- beta-bismuth ferrite (Pnma): r2SCAN meta-GGA (remark: not the ground state; doubtful) V/N 12.1 A^3/atom; vs experiment: BiFeO3 (R3c): volume 12.36 Å³/atom (296 K, diffraction)
- UNi2P2 (I4/mmm): DFT (PBEsol) V/N 13.6 A^3/atom
- ullmannite-type IrBiSe (001), film thickness 6.3 Å: DFT (PBEsol) electron affinity 4.29 eV
- CaAg2GeSi (I4mm), V_Si^0 defect, supercell of 25 atoms: DFT (PBEsol) density of states within about 0.4 eV of the Fermi energy 0.358 states/eV per atom
- RbC2O2 (P-1), As_C defect, substitution level 1/12: HSE06 hybrid DFT (remark: doubtful: it includes the strain energy of another functional's geometry) ΔE_sub 2.02 eV
- KBaCoH6 (F-43m), neutral K vacancy, 36-atom cell, from the pure elements: r2SCAN meta-GGA formation energy E_f 3.42 eV
- hexagonal zinc metatitanate, Mo_Ti defect, substitution level 1/8: v2-sregTM net spin magnetization integrated over the cell 2 μB, largest atomic spin magnetic moment 1.474 μB
- ordered CoGa0.5Al0.5 (110) (Fm-3m), film thickness 4.0 Å: r2SCAN+SOC calculated energy band gap 0.00 eV
- RbNbI5Cl (P1): DFT (PBEsol) maximum phonon frequency at Γ (simulation cell) 314.1 1/cm, RbNbCl6–RbNbI6 mixing energy (R-3 endmembers as reference) 9.927 meV/atom
- FePt4Ni3 (P4mm), V_Ni^0 defect (next to 2 Fe, 6 Ni and 4 Pt), supercell of 32 atoms: r2SCAN meta-GGA average outward relaxation of the first-neighbor shell around the defect -0.025 Å, maximum atomic displacement in the host lattice 0.128 Å
- NaAuPbSe2 (P2/c): BEEF-vdW ΔH_f -0.62 eV atom⁻¹
- Sr2CuPAs (Cmc21): HSEsol calculated energy band gap 0.00 eV
- Heusler HfPd2Sn (110), film thickness 9.2 Å: HISS density of states within about 0.2 eV of the Fermi energy 0.366 states/eV per atom
- TaNbMoMn (110) (P4mm), film thickness 13.2 Å: HSE06 hybrid DFT (remark: doubtful: the cells may be in different spin or electronic states, so their differences needn't come from the stated change) E_vac − E_F 4.59 eV
- BaOsTeO6 (P312), Ne_i^0 defect, 27-atom supercell, referenced to the pure elements: SevenNet-0 (machine-learned potential) formation energy E_f 0.76 eV
- CrPdAs (Pnma): DFT-LDA density of states within about 0.4 eV of the Fermi energy 0.448 states/eV per atom, spin polarization near the Fermi level 51.94 %, largest atomic spin magnetic moment 2.993 μB
- MnAu2Ag6 (C2/m), (001) surface, 6.0 Å film: r2SCAN meta-GGA E_vac − E_F 4.36 eV
- In2Al4N5As (P3m1), Cd_In defect (site 1 of 2), substitution level 1/6: optB86b-vdW (remark: doubtful: it includes the strain energy of another functional's geometry) ΔE_sub 0.37 eV
- MnFe7 (Cmmm): DFT (PBEsol) min. optical phonon freq. at Γ (imag. as negative) 58.80 1/cm
- Cu2CdPbTe4 (Fmm2): HSE06 hybrid DFT density of states within about 0.4 eV of the Fermi energy 0.123 states/eV per atom
- Mg2MnCl6, V_Cl^0 defect (next to 1 Mg and 2 Mn) in a sheet, supercell of 27 atoms: HSE06 hybrid DFT calculated maximum bandgap in the neighbourhood of the Fermi energy 2.691 eV, calculated HOMO-LUMO gap 1.988 eV, net spin magnetization integrated over the cell 14 μB, largest atomic spin magnetic moment 4.624 μB
- TiPd, (100) surface slab, thickness of about 11 Å, with substitution of the outermost Pd by Pt: MS-B86bl E_vac − E_F 3.94 eV
- Sb7As (Fmm2): r2SCAN+D3(BJ) (remark: doubtful) density of states within about 0.4 eV of the Fermi energy 0.146 states/eV per atom
- ordered Ga0.6Al0.4As (I-4m2), Zn_Ga defect (site 2 of 2), substitution level 1/9: r2SCAN meta-GGA unit-cell parameter a 3.998 Å, unit cell dimension c 28.50 Å, average bond length at the dopant site (4 nearest neighbors) 2.441 Å, ΔV_atom/V_atom -0.159 %